SnGeSSe (Pm) / HSE06@PBE / calculated E_gap: 1.04 eV
HfPtSn (F-43m) / GW (G₀W₀@PBEsol) / calculated E_gap: 1.25 eV
rhombohedral lithium metaarsenite (R-3m) / PBE0@PBE / calculated E_gap: 2.73 eV
Hg4SeTe3 (R3m), +1% uniaxial strain along [0001], other dimensions held / HSE06 / calculated E_gap: 0.00 eV
WS2, sheet, +1% uniaxial strain along a shortest lattice vector, other dimensions held / r2SCAN / calculated E_gap: 1.75 eV
tetragonal strontium titanium oxide (P4mm) / PBE / calculated E_gap: 1.93 eV [experiment: SrTiO3 (perovskite, Pm-3m): band gap = 3.1 eV (indirect)]
L10 NiPd (P4/mmm) / PBE / calculated E_gap: 0.00 eV
monoclinic Ga2Al4As3Sb3 (Cm), +0.75% equibiaxial strain in (100) / PBEsol / calculated E_gap: 0.33 eV
rhombohedral yttrium monoaluminate (R-3), pressurized to 2 GPa / AM05 / calculated E_gap: 4.77 eV
orthorhombic CsNO (Amm2) / HSE03 / calculated E_gap: 0.00 eV
trigonal MnFePtCo9 (P3m1) / LDA (VWN) / calculated E_gap: 0.00 eV
rhombohedral CdMoCl6 (R-3m) / rev-vdW-DF2 / calculated E_gap: 0.00 eV
WNb2 (P-3m1) / LDA / calculated E_gap: 0.00 eV
hexagonal molybdenum monophosphide (P-6m2), -2.4% equibiaxial strain in (0001) / revPBE+SOC / calculated E_gap: 0.00 eV [experiment: unstrained MoP (P-6m2): band gap = 0 eV (a metal, no gap)]
cubic PbCaFeNbO6 (F-43m) / PBE / calculated E_gap: 0.00 eV
trigonal SnSi4C5 (P3m1), +0.75% equibiaxial strain in (0001) / PBEsol / calculated E_gap: 0.84 eV
monoclinic YIn2Al2N5 (Cm), +1% uniaxial deformation along [010] / RPBE / calculated E_gap: 1.36 eV
tetragonal Rb2SrGeI6 (P4/mmm), pressurized to 1.5 GPa / PBE / calculated E_gap: 1.19 eV
zircon-type LuVO4 (I41/amd), +4.5% uniaxial strain along [001] / HSEsol / calculated E_gap: 4.21 eV [experiment: unstrained LuVO4 (I41/amd): band gap = 3.79 eV (normal-incidence reflectance maximum)]
rhombohedral InAlMgO4 (R3m) / r2SCAN+D3(BJ)-ATM / calculated E_gap: 3.06 eV
rhombohedral PbGeSi4N8 (R3m) / PBE (remark: doubtful) / calculated E_gap: 0.84 eV
wurtzite magnesium monoxide / PW91 / calculated E_gap: 3.47 eV [experiment: MgO (Fm-3m): band gap = 7.6 eV]
LHO pyrochlore / LDA+U / calculated E_gap: 4.18 eV [experiment: La2Hf2O7 (Fd-3m): band gap = 5.6 eV (film, photoconductivity)]
Nb2Si3C5 (R3m), -1% uniaxial strain along [0001] / PBE / calculated E_gap: 0.00 eV
trigonal InGaP2 (P3m1) / HSE06 / calculated E_gap: 1.42 eV [experiment: Ga0.5In0.5P (alloy, F-43m): band gap = 1.9 eV (298 K, direct, random alloy (disordered Ga/In))]
InGa4AlSb6 (Cm) / r2SCAN+rVV10 (remark: doubtful: so small a gap may close between the k-points) / calculated E_gap: 0.07 eV
monoclinic HfZrTiN3 (C2/m), under biaxial strain of +1% in the (001) plane, other dimensions fixed / PBEsol / calculated E_gap: 0.00 eV
4H-Ge (P63/mmc), -3% biaxial strain in the (0001) plane / PBE0 / calculated E_gap: 1.24 eV
rhombohedral PbSiAs2 (R3m) / PBEsol+D3 / calculated E_gap: 0.00 eV
GaAlSb2 (C2/m) / r2SCAN / calculated E_gap: 0.00 eV
monoclinic CuCr2S2Te2 (Cm), -2.25% equibiaxial strain in (100) / LDA / calculated E_gap: 0.00 eV
matlockite PbFCl, +3% equibiaxial strain in (001) / RPBE / calculated E_gap: 3.64 eV [experiment: unstrained PbFCl (P4/nmm): optical gap = 4.59 eV (single crystal, transmission edge)]